First-principles data

ZrCoBi [F-43m]; r²SCAN; heat of formation -0.42 eV/atom
SnP2Se6 [R3]; HSE; calculated min. direct gap 1.36 eV
Ag3AsSe3 [R3c]; GGA-PBE; V/N 25.0 Å³/atom [expt.: volume = 23.06 Å³/atom (diffraction)]
CuCr3O6 [R3]; r²SCAN+U; maximum on-site magnetic moment 2.42 Bohr magnetons; μ_0M_s 0.85 T; energy gain of the FM state over the most stable alternative spin configuration 28.8 meV per magnetic atom
chalcopyrite silver indium ditelluride; r²SCAN; heat of formation -0.38 eV/atom [expt.: formation enthalpy = -123 kJ/mol]
NpCoGa5 [P4/mmm]; GGA-PBEsol; mass density 9.25 g/cm³; DOS(EF) 0.72 per eV per atom
Ti2Co3AlSn [R3m]; GGA-PBE; magnetic moment per atom 0.00 μB/atom
Bi3Pt3O11 [Pn-3]; r²SCAN; mass density 11.07 g/cm³; energy above the convex hull of competing phases -42 meV/atom; cohesion energy 4.24 eV/atom; DOS(EF) 0.35 per eV per atom
ZnNb2S4 [Fd-3m], no spin; r²SCAN+rVV10; V/N 18.6 Å³/atom
RbCd2Bi2 [P-3m1]; r²SCAN; V/N 36.3 Å³/atom
LiBe2CrO4 [R-3m]; r²SCAN+U; V/N 7.8 Å³/atom
anti-Ruddlesden–Popper Ca4As2O [I4/mmm]; r²SCAN+rVV10; mass density 3.46 g/cm³; energy above the convex hull of competing phases -54 meV/atom; cohesion energy 4.53 eV/atom
perovskite YbNiO3 [P21/c]; r²SCAN+U; V/N 10.4 Å³/atom [expt.: volume = 10.35 Å³/atom (diffraction)]
FeRhS4 [P21/c]; r²SCAN; heat of formation -0.48 eV/atom
Ti4GeC3 MAX phase; r²SCAN; mass density 5.30 g/cm³; energy above the convex hull of competing phases -3 meV/atom; cohesion energy 6.64 eV/atom; DOS(EF) 0.31 per eV per atom
LiBePS4 [I-4]; r²SCAN+rVV10; V/N 18.8 Å³/atom
Ba2Sr2Hg3O7 [R-3m]; r²SCAN; mass density 6.47 g/cm³; cohesion energy 4.02 eV/atom
Sc3Zr5Co4Si8 [Pm]; r²SCAN; maximum on-site magnetic moment 0.96 Bohr magnetons; μ_0M_s 0.05 T; magnitude of the spin polarization at the Fermi level 1 %; energy gain of the FM state over the most stable alternative spin configuration -10 meV per magnetic atom
NaFeO2 [I-4m2]; r²SCAN+U; magnetic moment per atom 0.00 μB/atom [expt.: NaFeO2 (R-3m): saturation moment per atom = 1.25 μB (in a saturating field, pulsed-field magnetization to 25 T)]
rock-salt niobium(IV) carbide [Fm-3m], spin polarization neglected; r²SCAN; mass density 7.74 g/cm³; cohesion energy 7.66 eV/atom; DOS(EF) 0.35 per eV per atom [expt.: NbC (NaCl type, Fm-3m): cohesive energy = 8.25 eV per atom; NbC (cubic, Fm-3m): density = 7.82 g/cm³ (298 K)]
FeTiSiO5 [Cc]; GGA-PBEsol; mass density 3.88 g/cm³
Li3ZnAlS4 [C2221]; r²SCANh; V/N 18.6 Å³/atom
Cs3Cu8Se6 [C2/m]; GGA-PBE; V/N 23.2 Å³/atom [expt.: volume = 22.98 Å³/atom (diffraction)]
Cu3NiS4 [P-43m], spin polarization neglected; r²SCAN; heat of formation -0.23 eV/atom